{"formula": "HfZr5O6", "sg": "P-6", "xc": "PET-OMat-S (machine-learned potential)", "shear modulus (VRH average) [GPa]": 113.5, "Hill-averaged Young's modulus [GPa]": 273.2, "elastic modulus C11 [GPa]": 268.4, "elastic modulus C12 [GPa]": 38.28, "elastic modulus C13 [GPa]": 123.7, "elastic modulus C33 [GPa]": 317.6}
{"formula": "In4Ga2NAs5", "sg": "C2", "xc": "PET-OMat-S (machine-learned potential)", "frequency of the lowest Γ-point optical mode (negative values denote imaginary frequencies) [cm-1]": 43.96}
{"formula": "LiAgTa2O6", "sg": "R32", "case": "+3% biaxial strain in the (0001) plane", "xc": "PBEsol", "theoretical band gap E_g [eV]": 1.95}
{"formula": "rutile TiO2", "case": "-1.5% biaxial strain in the (001) plane", "xc": "PBE", "remark": "without LO-TO splitting", "ω_max(Γ) [cm-1]": 806, "experimental value": "unstrained TiO2 (P42/mnm): highest zone-centre phonon = 828 cm⁻¹ (300 K, polarised Raman)"}
{"formula": "Co2HfSi2", "sg": "I4/mmm", "case": "+2.4% uniaxial strain along [001], other dimensions held", "xc": "PBEsol", "remark": "without LO-TO splitting", "ω_max(Γ) [cm-1]": 502}
{"formula": "ZnIn2O4", "sg": "Pnma", "case": "-1.2% uniaxial strain along [100]", "xc": "PBEsol", "m_h* (harmonic average over directions) [m0]": 1.675, "strain energy [meV/atom]": 1.009, "applied uniaxial stress (σ > 0 for tension) [GPa]": -2.013}
{"formula": "ordered ZrSi0.5Ge0.5O4", "sg": "Pmmm", "xc": "PBEsol", "m_h* (harmonic average over directions) [m0]": 2.393}
{"formula": "Hf2ZrGeSi2N8", "sg": "C2", "case": "+1% uniaxial strain along [010]", "xc": "HSE06@PBE", "theoretical direct band gap [eV]": 3.080}
{"formula": "HfSnO4", "sg": "P-4m2", "xc": "GW (G0W0@PBE)", "theoretical band gap E_g [eV]": 2.90}
{"formula": "HfWO5", "sg": "Pm", "case": "+4.5% biaxial strain in the (100) plane, other dimensions held", "xc": "WC", "remark": "doubtful: the gap is so narrow that the bands may be crossed or inverted", "theoretical band gap E_g [eV]": 0.03}
{"formula": "KCoNiIn9", "sg": "P-6m2", "case": "+2.4% biaxial strain in the (10-10) plane, other dimensions held", "xc": "PBEsol", "average nearest-neighbour interatomic distance [Å]": 2.802, "smallest first-neighbour distance of indium [Å]": 2.518, "maximum first-shell In–neighbour separation r_max [Å]": 3.270}
{"formula": "WC-type CrC", "sg": "P-6m2", "case": "-3% biaxial strain in the (0001) plane, other dimensions held", "xc": "PBEsol", "electronic DOS in a window of about ±0.2 eV centered on the Fermi energy [states/eV per atom]": 0.277, "average v_F [10⁵ m/s]": 4.237, "strain energy [meV/atom]": 40.95, "average in-plane stress (σ_xx + σ_yy)/2 (tensile > 0) [GPa]": -28.97}